DFT results

Cs2LiInCl6 [P-3m1], +0.75% uniaxial strain along [1-100] by DFT-HSE06 => unit-cell edge length a 7.470 Å, c 6.297 Å, ρ 3.293 g/cm³, mean NN distance 2.767 Å, distance from chlorine to the closest atom in its first coordination shell 2.523 Å, maximum distance from Cl to its first-shell neighbors 2.590 Å
GaAl3Sb4 [P-4m2] by DFT-HSE06 => calculated energy gap 1.4 eV
Mg6SnS8 [Fm-3m] by SCAN => conduction-band effective mass 0.34 m_e
Pt₃NbSe₂Te₆ [P3m1, trigonal] by DFT-HSE06 => calculated energy gap 0.0 eV
BaMg₃O₄ [Cmmm, orthorhombic] by PET-OMAD-S (machine-learned potential) => volume per atom 12 Å3/atom
Rb₃KI₄ [Cmmm, orthorhombic] by DFT-HSE06 => volume per atom 50 Å3/atom
Ge₅S₂Se₂Te [R3m, rhombohedral] by PET-OMat-S (machine-learned potential) => frequency of the lowest Γ-point optical mode (negative values denote imaginary frequencies) 36.29 1/cm
Ru2Si [Fm-3m], at 4 GPa by DFT-r2SCAN => electronic density of states near the Fermi level (within about 0.2 eV) 1.015 states/eV per atom, average band velocity magnitude at EF 5.243 10⁵ m/s
MgZn3Se4 [P-43m], on the lattice of MgZn3S4 by r2SCAN+D4 => frequency of the lowest Γ-point optical mode (negative values denote imaginary frequencies) 39.62 1/cm, average high-frequency dielectric constant 5.784, long-wavelength index of refraction (isotropic average) 2.405, birefringence n∥ − n⊥ relative to the optic axis 0.000
Hf2Zr3MoN6 [P-62m] by DFT-r2SCAN => volume per atom 12 Å3/atom
VIrGe [F4̄3m, cubic] by DFT (LDA) => heat of formation -0.4 eV/atom
wurtzite ZnO [P63mc], -1% biaxial strain in the (10-10) plane by Tersoff (force field) => volume per atom 12 Å3/atom; vs experimental value: unstrained ZnO (P63mc): volume 11.90 Å³/atom (293 K, diffraction)